Computed values

Formula  Space group  Case  experimental value  Theory  Remark  Atomic volume [Å^3/atom]
Ba2O6PbTi  No. 38  -1.5% uniaxial strain along [100]  -  MACE-MPA-0+D3(BJ) (machine-learned potential)  -  14.8
CuGaTe2  No. 123  -  -  PBE  -  23.8
Pb4SSeTe2  No. 123  -  -  WC  -  30.8
zinc-blende GeSi  No. 216  -  -  PBEsol+SOC  -  21.5
HgMg3S3Se  No. 156  -  -  SevenNet-0 (machine-learned potential)  -  24.9
RbZn2AsS  I-4m2  -  -  PBE  -  27.8
AsBrPbSr  No. 25  at 1.5 GPa  -  PBE+D3  doubtful: it relaxed to a cell whose proportions differ from the given one's by over 8%  40.2
DyNiGe  Pnma  -  -  PBE  -  17.7
AsB3NP  No. 156  -  -  PBE  -  10.6
La2RuAlO6  P4/mmm  at 8 GPa  -  LDA  -  10.8
Pt3Cd3In2  Pmm2  -  -  PBEsol  -  18.0
C2SiTa  No. 156  -  -  SevenNet-0 (machine-learned potential)  -  12.2
K2NbO6Ta  No. 123  -  -  MACE-MPA-0 (machine-learned potential)  -  13.2
SbSi2Ti2Y  No. 99  at 2 GPa  -  LDA  -  18.7
ScInAlN3  P3m1  -  -  LDA  -  10.5
GaLiO2  No. 99  -  GaLiO2 (Pna21): volume 10.75 Å³/atom (diffraction)  rev-vdW-DF2  -  13.6